DFT results

We ran TM on Cs<sub>2</sub>KOI (P4/mmm) and found that its hole effective mass (harmonic mean over directions) is 0.863 mₑ. We ran HISS on SnSiO<sub>4</sub> (Pmmm) and found that its computed direct gap E<sub>g</sub>,dir is 5.375 eV. We ran r²SCAN on α-WO<sub>3</sub> (P4/ncc) (biaxial ε<sub>∥</sub> = -2%, (001) plane) and found that its a-axis lattice constant is 5.116 Å, its cell length c is 8.029 Å, its mass per unit volume is 7.327 g cm⁻³, its mean nearest-neighbour distance is 1.810 Å, its maximum distance from O to its first-shell neighbors is 1.887 Å and its strain along the (001) plane normal is 1.036 %. In experiments on unstrained WO3 (P21/c), the density is 7.13 g/cm³. In experiments on unstrained WO3 (P4/ncc), a = 5.288, c = 7.863 Å (diffraction). When Cs<sub>3</sub>F<sub>2</sub>Br (P-3m1) (biaxial ε<sub>∥</sub> = -1.5%, (10-10) plane) is calculated with r²SCAN, the computed direct gap E<sub>g</sub>,dir is 4.883 eV.